[SevenNet-l3i5 (machine-learned potential)] monoclinic AgZnSO4F (C2/c) (remark: without LO-TO splitting): maximum zone-center phonon frequency (no LO-TO splitting) = 1025 cm-1
[SCAN+rVV10] orthorhombic BaZrF6 (Cmme): volume per atom = 14.6 A^3/atom; vs measured: volume = 15.02 Å³/atom (293 K, diffraction)
[r2SCAN] K2PoI6 (I4/m): mean high-frequency relative permittivity = 4.678, static refractive index n(0) averaged over directions = 2.163
[r2SCAN] tetragonal BaCd2PtSi (I4mm): volume per atom = 23.8 A^3/atom
[LDA] cubic PtGe2 (Fm-3m) (remark: doubtful): density of states N(E) averaged over approximately E_F ± 0.4 eV = 0.396 states/eV per atom
[HSE06] trigonal HfPd2O6 (P-31m): calculated energy band gap = 2.62 eV
[PBEsol] tetragonal HfIn2Sn (I-4m2): Debye temperature derived from elastic moduli = 221.8 K
[PBEsol] monoclinic CaAg2P (Cm): formation energy = -0.36 eV/atom